When TaMoIr2Co4 (space group Cmmm) (+0.75% uniaxial strain along [001]) is calculated with PBEsol, the volume is 12.5 Å³/atom.

We ran WC on ordered ZnS₀.₇₅Te₀.₂₅ (space group R3m) (external pressure of 6 GPa) and found that its volume is 19.8 Å³/atom.

When FeSn₄ (space group P4/mcc) is calculated with HSE03, the volume is 22.4 Å³/atom.

When Pb3Mg2Se5 (space group R-3m) (+1% biaxial strain in the (11-20) plane) is calculated with PBEsol, the volume is 25.4 Å³/atom.

We ran HSE06+D3(BJ) on AsPTe₃ (space group C2/m) and found that its volume is 25.0 Å³/atom.

When silver selenogallate (AgGaSe₂) (space group P4₂/m) is calculated with LAK, the volume is 33.4 Å³/atom. Measurements on AgGaSe2 (I-42d) find a volume of 24.42 Å³/atom (diffraction).

When Na2YLaO4 (space group P2/m) is calculated with PBEsol, the volume is 14.8 Å³/atom.

We ran HSE06 on HfZrAsP (space group P6̄m2) and found that its volume is 18.9 Å³/atom.

When L10 VIr is calculated with MS2, the volume is 13.5 Å³/atom. Experimentally, it has a volume of 13.79 Å³/atom (diffraction).

When L21 TiRu₂Ga is calculated with PET-OMat-S (machine-learned potential), the volume is 14.2 Å³/atom.

We ran SevenNet-l3i5 (machine-learned potential) on Ni₈B₃C (space group P422) (+2.4% (110) biaxial strain) and found that its volume is 8.9 Å³/atom.

When Ga5Al3As8 (space group R3m) is calculated with r2SCAN, the volume is 22.8 Å³/atom.

We ran r2SCAN on TaMo₈ (space group I4/mmm) (+0.5% (100) biaxial strain) and found that its volume is 16.0 Å³/atom.

We ran r2SCAN on LaZnNb₂O₇Cl (space group P4/mmm) and found that its volume is 14.8 Å³/atom.

When HgN₂ (space group C2/m) (external pressure of 2 GPa) is calculated with PBEsol (remark: doubtful: the cells may differ in a second way, such as a distortion that only some of them made, so their differences needn't come from the stated change), the volume is 18.4 Å³/atom.

We ran PET-OMat-S (machine-learned potential) on W₅Te₈ (space group C2/m) (under uniaxial strain of -0.75% in the [001] direction) and found that its volume is 24.2 Å³/atom.

When Ti₄Mn₃Ru (space group Pmmm) (-1.6% (001) biaxial strain) is calculated with PET-OMat-S (machine-learned potential), the volume is 13.5 Å³/atom.

When In2Ga2AsSb3 (space group R-3m) (-1.5% uniaxial strain along [0001]) is calculated with PBEsol, the volume is 24.0 Å³/atom.

When carbonyl sulphide (COS) (space group R3m) (external pressure of 4.5 GPa) is calculated with rVV10, the volume is 15.9 Å³/atom.

When TiTa₂Mo (space group P4/mmm) is calculated with PET-MAD-S 1.6 (machine-learned potential), the volume is 17.3 Å³/atom.

We ran r2SCAN+D3(BJ) on kawazulite (Bi₂Te₂Se) (under uniaxial strain of +0.75% in the [11̄00] direction) and found that its volume is 33.0 Å³/atom.

When Al2Se3 (space group I41md) is calculated with HSE06, the volume is 27.9 Å³/atom. In experiments on Al2Se3 (Cc), the volume is 24.63 Å³/atom (diffraction).

We ran PBEsol on ScBiS₃ (space group R3c) (+1% (0001) biaxial strain) and found that its volume is 23.5 Å³/atom.

When Cr4BC (space group I422) (-0.8% biaxial strain in the (001) plane) is calculated with MACE-MPA-0 (machine-learned potential), the volume is 8.9 Å³/atom.